Crystal  Symmetry  Case  Method  Remark  Result  measured
orthorhombic lithium manganese orthosilicate  Fmm2, #42  -  PBEsol+U  -  magnetic moment 0.00 μB/atom  -
orthorhombic NbSi₄TiW₂  Pmm2, #25  +2.4% [100] uniaxial strain  PET-OMat-S (machine-learned potential)  -  volume 15.4 Å³/atom  -
L12 Pt₃Sn  -  -  DFT-PBEsol  -  volume 16.1 Å³/atom  volume 16.00 Å³/atom (diffraction)
trigonal Al₂AsInP₂  P3m1, #156  [11̄00]–[112̄0] shear strain: +1.12%  DFT-PBE  doubtful  electron effective mass 0.36 m_e  -
tetragonal sodium tantalum oxide  P4/mbm, #127  at p = 8 GPa  DFT-HSE06  -  computed smallest direct gap 4.286 eV  NaTaO3 (perovskite, Pnma) at ambient pressure: band gap 4.0 eV (approximate)
monoclinic Au₃F₆Li₂  C2/m, #12  -  DFT-PBEsol  doubtful: it relaxed to a cell whose proportions differ from the given one's by over 8%  volume 12.7 Å³/atom  -
tetragonal CaO₆Sc₂Zr  P4/mmm, #123  -  DFT-PBEsol  doubtful  hole mass (harmonic mean over directions) 0.905 m_e  -
cubic Co₃Fe₄O₁₂Y  Im3̄, #204  -  PBE+U  -  lattice constant a 7.455 Å  -